DFT results

ZnP2O4H4 (Pmma, #51), substitutional Cl on the O site (2-fold site), 1 of 16 replaced by HISS => calculated width of the largest electronic gap close to EF 3.274 eV, calculated highest occupied to lowest unoccupied eigenvalue gap 2.373 eV, net magnetic moment of the simulation cell (spin only) 1 μ_B, maximum spin magnetic moment on a single atom 0.131 μ_B
beta-Al2TiO5 (Cmcm), Ni substituting for Al, 8.33% Ni by r2SCAN+rVV10 (remark: doubtful: the run may have ended in a false, metastable or unconverged electronic or spin state) => calculated width of the largest electronic gap close to EF 1.373 eV, calculated highest occupied to lowest unoccupied eigenvalue gap 0.659 eV
Ge2As2Te5 (P-3m1, #164), substitutional Sn on the Ge site, 25% Sn doping by HSE06 => calculated width of the largest electronic gap close to EF 0.322 eV, calculated highest occupied to lowest unoccupied eigenvalue gap 0.322 eV
AuAlClBr3, substitutional I on the Br site (site 2 of 3) in a sheet, 1 of 18 replaced by TASK => calculated width of the largest electronic gap close to EF 4.340 eV, calculated highest occupied to lowest unoccupied eigenvalue gap 4.340 eV
GdPS (Pnma, #62) by HSE06 => calculated width of the largest electronic gap close to EF 0.713 eV, calculated highest occupied to lowest unoccupied eigenvalue gap 0.713 eV, maximum spin magnetic moment on a single atom 7.032 μ_B
ScGa4Al3N8 (Cm, #8), substitutional Sn on the Ga site (site 4 of 4), 1 of 8 replaced by HSE06 => calculated width of the largest electronic gap close to EF 3.345 eV, calculated highest occupied to lowest unoccupied eigenvalue gap 0.000 eV
mercury(II) oxide (C2/c, #15), neutral Hg vacancy, supercell size: 36 atoms by HSE06+D3(BJ) => calculated width of the largest electronic gap close to EF 1.841 eV, calculated highest occupied to lowest unoccupied eigenvalue gap 1.841 eV; vs experimental value: undoped HgO (Pnma): band gap = 1.9 eV (powder)
LiZrPdAl (F-43m, #216) by GW (G0W0@r2SCAN) => calculated width of the largest electronic gap close to EF 1.179 eV, calculated highest occupied to lowest unoccupied eigenvalue gap 1.179 eV
tetracalcium trialuminate (I-43m, #217), substitutional As on the Al site, 16.7% As doping by AK13 => calculated width of the largest electronic gap close to EF 5.117 eV, calculated highest occupied to lowest unoccupied eigenvalue gap 5.117 eV
Rb2AuCl (R-3m, #166), substitutional S on the Cl site, 1 of 7 replaced by DSH (remark: doubtful) => calculated width of the largest electronic gap close to EF 2.705 eV
Ag2GaAlO4 (I-4, #82), neutral Ag vacancy (site 2 of 2), supercell size: 32 atoms by HSE06 => calculated width of the largest electronic gap close to EF 1.948 eV, calculated highest occupied to lowest unoccupied eigenvalue gap 0.000 eV, net magnetic moment of the simulation cell (spin only) 1 μ_B, maximum spin magnetic moment on a single atom 0.092 μ_B
stannite Cu2ZnGeSe4 (I-42m) by WC => calculated width of the largest electronic gap close to EF 0.250 eV, calculated highest occupied to lowest unoccupied eigenvalue gap 0.000 eV; vs experimental value: Cu2ZnGeSe4 (phase not stated): band gap = 1.57 eV (300 K, direct, average or recommended value)
MgCd2S3 (P3m1, #156) by HSE06 => calculated width of the largest electronic gap close to EF 2.546 eV, calculated highest occupied to lowest unoccupied eigenvalue gap 2.546 eV
CdSnGeO5 (C2/c, #15), neutral O vacancy (site 1 of 3), supercell size: 32 atoms by DD-PBE0 => calculated width of the largest electronic gap close to EF 3.181 eV, calculated highest occupied to lowest unoccupied eigenvalue gap 3.181 eV
magnesium sesquicarbide (Pnnm, #58), substitutional Re on the Mg site, 1 of 16 replaced by HSE06 => calculated width of the largest electronic gap close to EF 0.663 eV, calculated highest occupied to lowest unoccupied eigenvalue gap 0.663 eV, net magnetic moment of the simulation cell (spin only) 1 μ_B, maximum spin magnetic moment on a single atom 0.398 μ_B
KLaTi2O6 (Imm2, #44), substitutional F on the O site (site 2 of 3), 1 of 24 replaced by PBEsol => calculated width of the largest electronic gap close to EF 2.115 eV, calculated highest occupied to lowest unoccupied eigenvalue gap 0.000 eV
CdHgS2 (Pna21), P substituting for S (site 2 of 2), 1 in 16 by HSE06 => calculated width of the largest electronic gap close to EF 1.096 eV, calculated highest occupied to lowest unoccupied eigenvalue gap 0.000 eV
beta-magnesium molybdate, substitutional Pd on the Mg site (site 1 of 2), 1 of 4 replaced by PBEsol+SOC (remark: doubtful) => calculated width of the largest electronic gap close to EF 1.355 eV; vs experimental value: undoped MgMoO4 (C2/m): band gap = 4.97 eV (single crystal, optical absorption edge)
RbLiBr2 (P4/nmm, #129), substitutional Te on the Br site (6-fold site), 1 of 16 replaced by r²SCAN (remark: doubtful: the cell's symmetry or starting geometry may have kept it from a lower structure) => calculated width of the largest electronic gap close to EF 3.540 eV, calculated highest occupied to lowest unoccupied eigenvalue gap 0.000 eV
MgMoF5 (C2/c, #15), substitutional Na on the Mg site, 1 of 4 replaced by HSE06 (remark: not the ground state) => calculated width of the largest electronic gap close to EF 2.436 eV, net magnetic moment of the simulation cell (spin only) 11 μ_B, maximum spin magnetic moment on a single atom 1.934 μ_B
Ba2CePtO6 (Fm-3m, #225), neutral O vacancy, supercell size: 40 atoms by DD-PBE0 => calculated width of the largest electronic gap close to EF 2.669 eV, calculated highest occupied to lowest unoccupied eigenvalue gap 2.669 eV
LiCrS2 (C2/m) by PBEsol => calculated width of the largest electronic gap close to EF 0.775 eV, calculated highest occupied to lowest unoccupied eigenvalue gap 0.775 eV
PtNi3O6 (R3, #146), neutral Ni vacancy (site 3 of 3), supercell size: 40 atoms by r2SCAN+rVV10 => calculated width of the largest electronic gap close to EF 0.424 eV, calculated highest occupied to lowest unoccupied eigenvalue gap 0.000 eV
potassium silver carbonate (Ibca, #73) by DD-r2SCANH => calculated width of the largest electronic gap close to EF 5.482 eV, calculated highest occupied to lowest unoccupied eigenvalue gap 5.482 eV
GaAl5N6 (P3m1, #156), neutral N vacancy (site 6 of 6), supercell size: 48 atoms by HSE06 (remark: doubtful) => calculated width of the largest electronic gap close to EF 2.886 eV, net magnetic moment of the simulation cell (spin only) 0.500 μ_B, maximum spin magnetic moment on a single atom 0.039 μ_B
gadolinium tantalate (P2/c, #13) by HSE06 => calculated width of the largest electronic gap close to EF 5.619 eV, calculated highest occupied to lowest unoccupied eigenvalue gap 5.619 eV, maximum spin magnetic moment on a single atom 6.843 μ_B
In2Ga2SnO8 (P-1), Al substituting for In, 1 in 4 by DD-RSH-CAM => calculated width of the largest electronic gap close to EF 4.748 eV, calculated highest occupied to lowest unoccupied eigenvalue gap 4.748 eV
LaFI2, 2D slab by HSE06 => calculated width of the largest electronic gap close to EF 3.870 eV, calculated highest occupied to lowest unoccupied eigenvalue gap 3.870 eV
In5AlP3As3 (P1, #1) by TM => calculated width of the largest electronic gap close to EF 0.721 eV, calculated highest occupied to lowest unoccupied eigenvalue gap 0.721 eV
alpha-PbO2-type germania, substitutional Mg on the Ge site, 1 of 8 replaced by HSE06 => calculated width of the largest electronic gap close to EF 2.139 eV, calculated highest occupied to lowest unoccupied eigenvalue gap 1.556 eV, net magnetic moment of the simulation cell (spin only) 2 μ_B, maximum spin magnetic moment on a single atom 0.678 μ_B; vs experimental value: undoped GeO2 (rutile, P42/mnm): band gap = 4.68 eV
potassium niobium oxide (Amm2, #38), neutral Nb on the K site, supercell size: 30 atoms by HSE06 (remark: doubtful: the moment doesn't fit the electron count, so bands are partly filled on this k-mesh) => calculated width of the largest electronic gap close to EF 2.196 eV, calculated highest occupied to lowest unoccupied eigenvalue gap 0.000 eV, net magnetic moment of the simulation cell (spin only) 1.25 μ_B, maximum spin magnetic moment on a single atom 0.628 μ_B
K4CdCl6 (R-3c) by r2SCAN+rVV10 => calculated width of the largest electronic gap close to EF 4.685 eV, calculated highest occupied to lowest unoccupied eigenvalue gap 4.685 eV